Computed values

formula  space group  system  method  electrical resistivity at 300 K [μΩ cm]  experimental value
HfTiPd2Cu2Al2  P-4m2  -  DFT-r2SCAN  40.9  -
Al3 Cu2 Rh1  P-3m1, No. 164  -  DFT-r2SCAN  7.9  -
Cu1 Pt2  C2/c, No. 15  -  DFT-PBEsol  21.2  -
Al3 Cu1 In2 Y3  P-62m, No. 189  -  DFT-r2SCAN  36.4  -
In2 Zn1 Zr1  I4/mmm, No. 139  -  DFT-r2SCAN  29.3  -
Au1 Ge1 Sr1 Zn2  I4mm, No. 107  -  DFT-r2SCAN  14.3  -
N4 Ta1 Ti2 Zr1  I4/mmm, No. 139  in the Ti2TaNbN4 lattice  DFT-PBEsol  18.3  -
Ag1 Cu2  Fd-3m, No. 227  in the Cu2In lattice  DFT-PBEsol  6.8  -
YHfAl6  P-6m2  -  DFT-PBEsol  64.5  -
Ga1 Ir2 W1  P4/mmm, No. 123  -  DFT-r2SCAN  9.6  -
Si1 Ta1  P2_13, No. 198  -  DFT-PBEsol  19.6  -
Cu2 Na1  Fd-3m, No. 227  -  DFT-PBEsol  5.0  -
Al1 Si1 Ti1  Cmcm, No. 63  in the TiGaSi lattice  DFT-r2SCAN  23.8  -
Pt1 Zr3  Pm-3n, No. 223  -  DFT-PBEsol  70.8  -
BaRh2Sn  R-3m  -  DFT-r2SCAN  39.5  -
B2 Ti3  P4/mbm, No. 127  in the V3B2 lattice  DFT-r2SCAN  35.0  -
orthorhombic BaNi2P4  -  -  DFT-r2SCAN  21.5  -
Ag1 Ge2 Ir1 Sr1  I-4m2, No. 119  -  DFT-r2SCAN  27.5  -
La2Ag3Ga  Cm  -  DFT-PBEsol  64.9  -
Cu1 In1 Sr1 Zn2  Imm2, No. 44  -  DFT-PBEsol  14.7  -
vanadium aluminium carbide MAX phase  -  -  DFT-r2SCAN  18.8  resistivity = 25 μΩ cm (300 K)
Cu1 Si1 Sr1  P-6m2, No. 187  -  DFT-PBEsol  18.5  -
Mo3 Nb2 Ta1  P2/m, No. 10  -  DFT-PBEsol  5.7  -
Mo3 W5  P4/mmm, No. 123  -  DFT-PBEsol  5.5  -